Calculated properties

We ran r2SCAN meta-GGA on tetragonal barium silicide (Ba8Si) (No. 139) and found that its volume is 57.1 Å³ per atom. We ran r2SCAN meta-GGA on CaPt2Au10 (Fmmm) and found that its volume is 18.8 Å³ per atom. We ran r2SCAN meta-GGA on rhombohedral strontium technetium fluoride (SrTcF6) (No. 166) and found that its volume is 13.4 Å³ per atom. We ran r2SCAN meta-GGA on orthorhombic rhodium palladium germanide (RhPd3Ge2) (No. 26) and found that its volume is 14.7 Å³ per atom. We ran r2SCAN meta-GGA on monoclinic rubidium vanadium sulfide (RbV5S8) (No. 8) and found that its volume is 18.6 Å³ per atom. We ran r2SCAN meta-GGA on orthorhombic Ca-Au-Bi compound CaAu2Bi (No. 38) and found that its volume is 24.5 Å³ per atom. When TiTaW4 (Cmmm) is calculated with r2SCAN meta-GGA, the volume is 16.2 Å³ per atom. When monoclinic potassium thallium magnesium bromide (KTlMgBr4) (No. 11) is calculated with r²SCAN+rVV10, the volume is 33.3 Å³ per atom. When monoclinic yttrium copper telluride (Y3CuTe2) (No. 12) is calculated with r²SCAN+rVV10, the volume is 27.2 Å³ per atom. We ran r2SCAN meta-GGA on Y2Ni5Ge3 (Cmc21) and found that its volume is 15.3 Å³ per atom. We ran r2SCAN meta-GGA on orthorhombic barium platinum silicide (Ba2PtSi3) (No. 69) and found that its volume is 25.6 Å³ per atom. We ran r²SCAN+rVV10 on TlPa2Cl8 (P-1) and found that its volume is 26.1 Å³ per atom. We ran r²SCAN+rVV10 on monoclinic AgSe2Cl (No. 14) and found that its volume is 24.8 Å³ per atom. We ran r²SCAN+rVV10 on tetragonal La-Mg-Bi compound La2MgBi4 (No. 115) and found that its volume is 32.6 Å³ per atom. We ran r2SCAN meta-GGA on Sc (Fm-3m) and found that its volume is 25.5 Å³ per atom. Experimentally, it has a volume of 23.41 Å³/atom (diffraction). We ran r2SCAN meta-GGA on monoclinic lanthanum zinc palladium oxide (La2ZnPdO6) (No. 14) and found that its volume is 12.5 Å³ per atom.